First-principles data

PBEsol predicts that trigonal SnSi2Ge3 (space group #156) (+1% (0001) biaxial strain) has a theoretical band gap of 0.00 eV.
MS2 predicts that W3MoS8 (space group P-6m2) (-1.5% biaxial strain in the (0001) plane) has a theoretical smallest valence-to-conduction band gap at the same k-point of 1.650 eV. In experiments on Mo0.25W0.75S2 (alloy, P63/mmc), the optical gap is 1.9 eV (1 layer, reflectance contrast at room temperature).
BLYP predicts that NaBa2Ta3O10 (space group P4/mmm) (remark: doubtful: it includes the strain energy of another functional's geometry) has a ΔE_f of -3.09 eV/atom.
PBEsol predicts that monoclinic Sc4In3N7 (space group #12) has a ΔE_f of -1.08 eV/atom.